| crystal | symmetry | case | functional | remark | theoretical bandgap energy [eV] | experiment |
|---|---|---|---|---|---|---|
| Li2O | Pnma | +3% biaxial strain in the (100) plane, other dimensions held | MN15 | - | 8.6 | unstrained Li2O (Fm-3m): optical gap 6.6 eV (optical absorption) |
| MoMnFeGa intermetallic | P-43m | - | HISS | - | 0.3 | - |
| YPdAu4 intermetallic | R3m | - | SG4 | - | 0.0 | - |
| ordered Mo0.5W0.5N | P-6m2 | - | r2SCAN-L | - | 0.0 | - |
| C6H10S2 | P2_1/c | +0.75% biaxial strain in the (001) plane | rVV10 | - | 3.1 | - |
| MgCd5Se2Te4 | P3m1 | - | HSE06 | - | 1.3 | - |
| Cs2PbCrCl6 (cesium lead chromium chloride) | Fm-3m | no spin | PBEsol | - | 0.0 | - |
| PbZn6Te7 (lead zinc telluride) | R3m | - | PBEsol | - | 0.4 | - |
| NaLaZr2O6 | C2/c | - | N12 | - | 4.1 | - |
| Kr | R-3m | - | r2SCAN+D4 | - | 8.1 | Kr (solid, Fm-3m): band gap 11.7 eV (20 K, optical absorption) |
| Ru2Ir9Co intermetallic | P4/mmm | at 1.5 GPa | BLYP | - | 0.0 | - |
| ZrSPo | Pnma | - | r2SCAN+D3(BJ) | - | 0.0 | - |
| cubic perovskite AgNiF3 | Pm-3m | - | HSE06 | doubtful | 3.7 | - |
| Sn2In2Te5 (tin indium telluride) | P-3m1 | P-3m1 order with 29% unlike pairs | HSE06 | - | 0.0 | - |
| KScC2O6 | R-3 | on the lattice of KTlC2O6 | HSE06 | - | 5.8 | - |
| CaReSb2 (calcium rhenium antimonide) | P4/nmm | - | LAK | - | 0.0 | - |